Simulation summary

zirconium nitride ZrN [P-6m2] by GGA-PBEsol → theoretical density 7.281 g cm⁻³, average distance from each atom to its closest neighbor 2.298 Å, a 3.099 Å, lattice constant c 2.886 Å, minimum nearest-neighbour distance for Zr 2.298 Å [expt.: ZrN (B1, Fm-3m): density 7.3 g/cm³ (X-ray)]
iron nitride Fe3N4 [Fd-3m] by GGA-PBEsol → theoretical density 6.157 g cm⁻³, average distance from each atom to its closest neighbor 1.803 Å, a 7.843 Å, mean distance between the nitrogen site and the 4 closest atoms 1.885 Å
cesium mercury antimonide CsHgSb [P6_3/mmc] by GGA-PBEsol → theoretical density 6.442 g cm⁻³, average distance from each atom to its closest neighbor 3.205 Å, a 4.845 Å, lattice constant c 11.54 Å, mean distance between the cesium site and the 12 closest atoms 4.019 Å
tantalum niobium bismuth oxide Ta2NbBiO10 [Amm2] by GGA-PBE → theoretical density 5.394 g cm⁻³, average distance from each atom to its closest neighbor 1.903 Å, a 7.254 Å, cell length b 7.238 Å, lattice constant c 9.660 Å, mean distance between the bismuth site and the 3 closest atoms 2.035 Å
indium gallium nitride InGaN2 [Pmmn] by rev-vdW-DF2 → theoretical density 6.696 g cm⁻³, average distance from each atom to its closest neighbor 1.991 Å, a 3.493 Å, cell length b 4.880 Å, lattice constant c 6.185 Å, mean distance between the gallium site and the 3 closest atoms 1.946 Å
lithium zinc niobium oxide Li2ZnNbO4 [P-6m2] by GGA-PBE → theoretical density 4.329 g cm⁻³, average distance from each atom to its closest neighbor 1.959 Å, a 3.508 Å, lattice constant c 8.501 Å, mean distance between the niobium site and the 5 closest atoms 1.986 Å
thortveitite-type In2Si2O7 by r²SCAN → theoretical density 4.991 g cm⁻³, average distance from each atom to its closest neighbor 1.717 Å, a 6.657 Å, cell length b 8.648 Å, lattice constant c 4.716 Å, conventional unit-cell parameter β 102.8 ° [expt.: density 5112 kg/m³, a = 6.626, b = 8.604, c = 4.707 Å (single crystal, 300 K, single-crystal X-ray diffraction, on the paper's own axes)]
tantalum carbide TaC [F-43m] by GGA-PBEsol → theoretical density 11.63 g cm⁻³, average distance from each atom to its closest neighbor 2.076 Å, a 4.795 Å, minimum nearest-neighbour distance for Ta 2.076 Å [expt.: TaC (NaCl type, Fm-3m): density 14.5 g/cm³ (X-ray density)]
LaMnSi [P4/nmm] by GGA-PBEsol → theoretical density 6.223 g cm⁻³, average distance from each atom to its closest neighbor 2.599 Å, a 3.987 Å, lattice constant c 7.450 Å, mean distance between the lanthanum site and the 8 closest atoms 3.078 Å [expt.: a = 4.181 Å]
tantalum zirconium carbide TaZr2C3 [I4/mmm] by GGA-PBEsol → theoretical density 9.153 g cm⁻³, average distance from each atom to its closest neighbor 2.251 Å, a 3.247 Å, lattice constant c 13.75 Å, mean distance between the carbon site and the 6 closest atoms 2.295 Å
Pb4SSe3 [Imma] by GGA-PBEsol → theoretical density 8.288 g cm⁻³, average distance from each atom to its closest neighbor 2.987 Å, a 6.010 Å, cell length b 6.010 Å, lattice constant c 24.36 Å
GeS2O6 [P2_1/c] by r²SCAN → theoretical density 3.297 g cm⁻³, average distance from each atom to its closest neighbor 1.586 Å, a 4.907 Å, cell length b 6.643 Å, lattice constant c 8.663 Å, conventional unit-cell parameter β 123.9 °